PBEsol predicts that NaCa3Ta4N8 (R-3m) has a density of states within about 0.4 eV of the Fermi energy of 0.287 states/eV per atom. CHGNet 0.3.0 (machine-learned potential) predicts that trigonal AlGa3PAs3 (P3m1) (-1% biaxial strain in the (10-10) plane) has a cell volume per atom of 22.7 Å³/atom. LDA predicts that tetragonal hafnium titanate (HfTiO4) (P-421m) (+0.5% biaxial strain in the (001) plane) has a harmonic average of the effective mass of holes over crystal directions of 2.537 m_0. SCAN+rVV10 predicts that orthorhombic Al6VTa (Cmmm) (+2% biaxial strain in the (010) plane) has a density of states within about 0.4 eV of the Fermi energy of 0.212 states/eV per atom. RPA@r²SCAN gives monoclinic Ni2Pd2W (C2/m) a heat of formation of -0.05 eV per atom. r²SCAN predicts that rhombohedral SnEu3SeTe3 (R3m) has a net magnetization of 2.62 μ_B/atom. r²SCAN predicts that rhombohedral Cr2VW2N5 (R3m) (remark: doubtful: it includes the strain energy of another functional's geometry) has a heat of formation of -0.53 eV per atom. PBEsol predicts that orthorhombic TaHgAgLiTe4 (P222) has a heat of formation of -0.21 eV per atom. BEEF-vdW gives rhombohedral Ga3In2P4Sb (R3m) (remark: without LO-TO splitting) a highest phonon wavenumber at q = 0 (without LO–TO splitting) of 345 cm-1. PET-OMat-S (machine-learned potential) gives tetragonal Al4Mn (I4/m) a bulk modulus K of 91 GPa. HSE06+BSE gives NaHSe (P4/nmm) a median optical transition energy of 5.575 eV. PBEsol gives tetragonal InCuPd2 (P4/mmm) a density of states within about 0.2 eV of the Fermi energy of 0.208 states/eV per atom and a mean magnitude of the group velocity on the Fermi surface of 6.255 10⁵ m/s. LDA predicts that tetragonal Cd2Os2LaC (P4/mmm) has a density of states within about 0.2 eV of the Fermi energy of 0.629 states/eV per atom, a Voigt–Reuss–Hill shear modulus of 89.64 GPa, a Young's modulus E in the Hill approximation of 229.9 GPa, a second-order elastic constant C11 of 375.0 GPa, a second-order elastic constant C12 of 110.2 GPa and a second-order elastic constant C13 of 111.3 GPa. r²SCAN+SOC predicts that WCo4 (I4/m) has a net magnetization of 1.06 μ_B/atom. PBEsol predicts that tetragonal SbGaO2S (P4mm) has a second-order elastic constant C13 of 59.16 GPa, a second-order elastic constant C33 of 137.3 GPa, a second-order elastic constant C44 of 2.55 GPa and a Poisson's ratio (Hill) of 0.397. WC predicts that MgGeZnSe3 (P3m1) has a calculated direct band gap of 1.036 eV. PET-MAD-S 1.6 (machine-learned potential) predicts that AuCu2Mg (I-4m2) has a cell volume per atom of 14.4 Å³/atom. r²SCAN predicts that orthorhombic NiSbO2 (C2221) (spins alternating (001) planes) has a calculated band gap of 0.00 eV. HSE06 predicts that trigonal Ni2Fe7 (P-3m1) (+2.4% biaxial strain in the (0001) plane) has a density of states within about 0.2 eV of the Fermi energy of 0.278 states/eV per atom, a spin polarisation near the Fermi level of -19.81 % and a largest atomic spin magnetic moment of 3.228 Bohr magnetons. PBEsol gives orthorhombic Rb3CsP2Cl10 (Pmm2) a cell volume per atom of 30.4 Å³/atom. HSE06 gives HfTiNi2Si2 (R3m) (-1% biaxial strain in the (0001) plane) an out-of-plane strain normal to (0001) of 0.655 %. LDA gives tetragonal Pd8NbTi (P4/m) (at 4 GPa) a calculated band gap of 0.00 eV. r²SCAN gives zeta-Fe2N-type CV2 a cell volume per atom of 10.8 Å³/atom. In the lab, it shows a volume of 10.99 Å³/atom (diffraction). PBEsol predicts that monoclinic Y4SbTe3S (Cm) (on the lattice of Sc4SbTe3S) has a density of states within about 0.2 eV of the Fermi energy of 0.229 states/eV per atom. PBEsol predicts that orthorhombic GaW3Ta2 (Cmmm) (on the lattice of Ta2W3Sn) has a density of states within about 0.2 eV of the Fermi energy of 0.671 states/eV per atom. PBEsol gives tetragonal PtPd4Mg5 (P4/mmm) (+2.25% shear strain between [100] and [001]) (remark: doubtful) a density of states within about 0.2 eV of the Fermi energy of 0.251 states/eV per atom. PBEsol gives hexagonal TlBa2PCl2 (P-6m2) (+3% biaxial strain in the (0001) plane) an energy relative to the unstrained structure of 10.16 meV per atom and a mean biaxial stress (tension positive) of 1.665 GPa. MACE-MPA-0 (machine-learned potential) gives trigonal ZrTa2Sr3O9 (P-3m1) (remark: without LO-TO splitting) a highest phonon wavenumber at q = 0 (without LO–TO splitting) of 695 cm-1. HSE06 predicts that tetragonal AgNa2RbO2 (I4/mmm) (on the lattice of CsNa2AgO2) has a calculated band gap of 2.98 eV. r²SCAN gives trigonal TaW2S2Se2Te2 (P3m1) (remark: doubtful: it includes the strain energy of another functional's geometry) a heat of formation of -0.55 eV per atom. HSE06+D3 gives rhombohedral SiNH6F (R3m) a cell volume per atom of 10.2 Å³/atom. MACE-MPA-0 (machine-learned potential) predicts that tetragonal GdSCl (P4/nmm) has a cell volume per atom of 21.8 Å³/atom.